Calculated properties

Q: What does r²SCAN give for HgAg2SiTe4 (I-42m)?
A: The mean atomic volume is 31.6 Å³ per atom.

Task: estimate the PBEsol result for Ta4ZrNbW2Co4 (Amm2) (-0.75% (001) biaxial strain).
Answer: mean atomic volume 14.9 Å³ per atom

Q: What does PET-MAD-S 1.6 (machine-learned potential) give for NaInSe2 (C2)?
A: The mean atomic volume is 26.4 Å³ per atom.
Experiment gives NaInSe2 (R-3m) a volume of 23.79 Å³/atom (diffraction).

Task: estimate the SOGGA result for LiSnAs (R-3m) (-2% (10-10) biaxial strain).
Answer: mean atomic volume 20.8 Å³ per atom